K8ZnHgP2As2 [Pm] by PET-OMat-S (machine-learned potential) -> bulk modulus 15 GPa
HfTi4N5 [Immm], (001) surface, 7.6 Å film by r2SCAN+rVV10 -> workfunction 3.0 eV
VCrPt4 [C2/m] by DFT (PBE) (remark: not the ground state) -> mean density of states in a window of roughly ±0.2 eV centred on E_F 0.894 states/eV per atom, degree of spin polarisation around E_F 22.28 %, max. atomic spin moment m_s 1.676 μ_B
(100)-oriented Ni3Sn surface [Pmmn, orthorhombic], thickness t = 8.4 Å by DFT (PBEsol) (remark: doubtful) -> mean density of states in a window of roughly ±0.2 eV centred on E_F 0.973 states/eV per atom
(101)-oriented TaP4 surface [P4/mmm, tetragonal], thickness t = 5.4 Å by DFT (PBEsol) -> γ_surf 0.8 J/m2
Ni2CuSn [Cmcm], (001) surface, 4.3 Å film by DFT (PBE) -> mean density of states in a window of roughly ±0.2 eV centred on E_F 0.631 states/eV per atom
MgCd2PAs [P3m1] by GLLB-SC -> direction-averaged hole mass m_h (harmonic mean) 0.485 m0
ordered SnSi0.5Ge1.5N4 [Pm, monoclinic] by r2SCAN meta-GGA -> CBM effective mass 0.25 m0
platinum (Pt), (111)-oriented surface, thickness t = 11.5 Å by DFT (PBE) -> workfunction 5.7 eV [measured: work function = 5.8 eV (single crystal, (111) face)]
(100)-oriented ordered NbAs0.5P0.5 surface [Imm2, orthorhombic], thickness t = 5.1 Å by DFT (PBE) -> γ_surf 2.4 J/m2
ordered W0.5Mo0.5S2 [Pm, monoclinic] by HSE06@PBE -> calculated E_g 1.3 eV [measured: W0.5Mo0.5S2 (alloy, P63/mmc): band gap = 1.4 eV (photoluminescence at ambient conditions)]
cadmium oxide (CdO) [Fm-3m, cubic], (001)-oriented surface, thickness t = 4.8 Å by optB86b-vdW -> mean density of states in a window of roughly ±0.2 eV centred on E_F 0.076 states/eV per atom
MnP-type NiSi [Pnma], (001) surface, 11.2 Å film by r2SCAN meta-GGA -> mean density of states in a window of roughly ±0.2 eV centred on E_F 0.365 states/eV per atom
calcium stannate (CaSnO3) [R-3, rhombohedral], (0001)-oriented surface, thickness t = 10.2 Å by DFT (PBEsol) -> mean nearest-neighbour distance 2.102 angstrom, extent of the slab's atomic coordinates along the surface normal 8.605 angstrom, shortest nearest-neighbor distance 2.046 angstrom
MnFeNi [P3m1, trigonal] by DFT (PBE) -> mean density of states in a window of roughly ±0.2 eV centred on E_F 1.260 states/eV per atom, avg. Fermi velocity v_F 2.811 10⁵ m/s
(110)-oriented ordered Hf0.5Zr0.5O2 surface [I41/a, tetragonal], thickness t = 7.1 Å by DFT (PBEsol) -> γ_surf 1.1 J/m2